r2SCAN0 predicts that cesium cadmium gold sulfide (CsCdAuS2) (Cmme, #67) (r2SCAN+rVV10 optimized structure) has a calculated least direct gap of 4.26 eV.
LC-ωPBE gives marcasite FeTe2 (Pnnm, #58) (single point on the r2SCAN geometry) a calculated least direct gap of 5.73 eV.
r2SCAN0 gives Sm2Ti2O5S2 (I4/mmm, #139) (remark: 4f levels left out) a calculated least direct gap of 2.96 eV. As measured, it has a band gap of 2.13 eV.
LC-ωPBE gives Tl2Cu2SnS4 (Ibam) (on the r2SCAN structure) a calculated least direct gap of 5.93 eV.
DFT (PBE) predicts that PtAs2 (Pa-3) has a calculated least direct gap of 0.79 eV.
r2SCAN+D4 predicts that NaBa2Cu3S5 (C2/m) has a calculated least direct gap of 0.99 eV.
revPBE predicts that rock-salt YN has a calculated least direct gap of 0.68 eV. Measurements on YN (Fm-3m) find a smallest direct gap of 1.45 eV (powder, optical absorption edge).
r2SCAN0 gives sulvanite-type Cu3NbS4 (single point on the r2SCAN geometry) a calculated least direct gap of 3.97 eV.
DD-RSH-CAM predicts that Na2Ti6O13 (C2/m) (on the r2SCAN structure) has a calculated least direct gap of 6.04 eV. When it is measured, the band gap is 3.5 eV (powder).
G0W0@r2SCAN gives CsBiGeS4 (P2_1/c, #14) (r2SCAN+rVV10 optimized structure) a calculated least direct gap of 3.19 eV.
optB88-vdW predicts that BaPd(IO3)4 (P1) has a calculated least direct gap of 1.99 eV. In the lab, BaPd(IO3)4 (P1) shows a band gap of 1.97 eV (UV-vis diffuse reflectance).
HSEsol predicts that Tb3Fe5O12 (Ia-3d) (remark: 4f levels left out) has a calculated least direct gap of 3.15 eV.
HSEsol predicts that Cs2Ba3(P2O7)2 (P2_12_12_1, #19) has a calculated least direct gap of 6.62 eV.
HSEsol predicts that perovskite RbMnF3 has a calculated least direct gap of 5.40 eV.
r2SCANh predicts that zinc-blende BSb (single point on the r2SCAN geometry) has a calculated least direct gap of 3.40 eV.
r2SCAN0 predicts that rock-salt SrTe (Fm-3m, #225) has a calculated least direct gap of 4.22 eV. As measured, SrTe (Fm-3m) has a smallest direct gap of 3.6 eV (optical spectroscopy).